Formula  Space group  Case  Method  Remark  Result  measured
SSb₈Se₅Te₆  Cm  -  rev-vdW-DF2  -  theoretical density 6.098 g cm⁻³; average nearest-neighbor distance ⟨dNN⟩ 2.909 Å; a-axis lattice constant 39.12 Å; b-axis length 4.175 Å; c-axis lattice parameter 7.237 Å; cell angle beta (conventional cell) 93.49 degrees  -
trigonal BaSi₂  -  -  DFT (PBEsol)  -  mean density of states in a window of roughly ±0.4 eV centred on EF 0.368 states/eV per atom  -
Al₄InP₃Sb₂  R3m  gallium at the indium position, 1/4 substitution  DFT (PBEsol)  -  energy of substitution -0.21 eV  -
RhAu2Bi4  C2/m  neutral Au-on-Rh antisite, 28-atom cell  DFT-LDA  -  mean density of states in a window of roughly ±0.4 eV centred on EF 0.471 states/eV per atom  -
BiPd₆Zn  P4/mmm  neutral zinc-on-bismuth antisite, supercell of 32 atoms  r2SCAN+SOC  -  mean density of states in a window of roughly ±0.4 eV centred on EF 0.750 states/eV per atom  -
Al₂CaPd₄Y  P6̄m2  (112̄0)-oriented surface, 10.8-Å-thick slab  r2SCAN+D3(BJ)  -  vacuum work function 3.79 eV  -
F₂I₂O₆Sn  P2₁  sheet, 1 layer thick  r2SCAN+SOC  -  ionization potential (IP) 7.57 eV  -
CoH₆La  R3̄m  -  DFT (PBEsol)  -  computed largest spacing between adjacent energy levels near the Fermi level 1.559 eV; computed HOMO-LUMO energy gap ΔEHL 1.559 eV  -
Cd₂S₃SeZn₂  R3m  -  r2SCAN meta-GGA  -  V/N 23.2 A^3/atom  -
CuGeLa₃S₇  P6₃  zinc at the copper position, 1/4 substitution  HSE06 hybrid DFT  -  computed largest spacing between adjacent energy levels near the Fermi level 2.684 eV; computed HOMO-LUMO energy gap ΔEHL 0.000 eV  undoped CuGeLa3S7 (P63): band gap 2.57 eV
SnV₂  I4/mmm  -  DFT (PBEsol)  -  mean density of states in a window of roughly ±0.2 eV centred on EF 0.671 states/eV per atom; Fermi-surface average of vF 3.285 10⁵ m/s  -
Ba₂Si  P31m  -  HISS  -  computed HOMO-LUMO energy gap ΔEHL 0.135 eV  -
Br₆GeTlY  P312  neutral thallium self-interstitial, supercell of 27 atoms  r2SCAN meta-GGA  -  computed largest spacing between adjacent energy levels near the Fermi level 2.891 eV  -
C₄Ge₃Si₃  Imm2  indium at the germanium position (site 1 of 3), 1/15 substitution  r2SCAN meta-GGA  -  a-axis lattice constant 3.265 Å; b-axis length 3.315 Å; c-axis lattice parameter 24.02 Å; ⟨dNN⟩ (dopant site, 4-fold coordination) 2.185 Å; change in cell volume per atom 1.138 %  -
PdTaTe₂  P2₁/c  sheet, 1 layer thick  rVV10  -  enthalpy of formation -0.17 eV/atom  -
corundum-type O₃V₂  R3̄c  magnesium at the vanadium position, with 25% magnesium  DFT (PBEsol)  -  mean density of states in a window of roughly ±0.4 eV centred on EF 0.603 states/eV per atom; degree of spin polarisation around EF 82.32 %; total spin magnetic moment of the cell 5 μ_B; largest single-site spin moment (m_max) 1.387 μ_B  -
C₇Nb₄TaTi₂  R3̄m  nitrogen at the carbon position (next to 6 Ti), with 4.76% nitrogen  HSE06 hybrid DFT  -  mean density of states in a window of roughly ±0.4 eV centred on EF 0.259 states/eV per atom  -
AgBiCuO₄  Imma  neutral bismuth-on-copper antisite, vs. pure elements, 28 atoms/cell  DFT-LDA  doubtful: it includes the strain energy of another functional's geometry  E_f -1.29 eV  -
Nb₃P₄Ta  P1  neutral vacant phosphorus site (site 3 of 5), vs. pure elements, 32 atoms/cell  r2SCAN meta-GGA  -  E_f 4.45 eV  -
rhombohedral BaBiO₃  -  potassium at the bismuth position (site 2 of 2), 1/8 substitution  DFT (PBEsol)  -  energy of substitution 1.07 eV  -
IrSb₂Sc₆  P31m  neutral vacant antimony site, supercell of 27 atoms  rMS-RPBEl  -  mean density of states in a window of roughly ±0.4 eV centred on EF 1.071 states/eV per atom  -
BaHf₂O₆Sr  Pm  -  SCAN  -  CBM effective mass 0.54 m_0  -
Ca₆S₈V  Fm3̄m  -  DFT (PBEsol)  -  net spin moment 0.07 Bohr magnetons per atom  -
Bi2Se2Te  Immm  (010) surface, 8.7 Å film  DFT (PBEsol)  -  E_vac − E_CBM 4.96 eV  -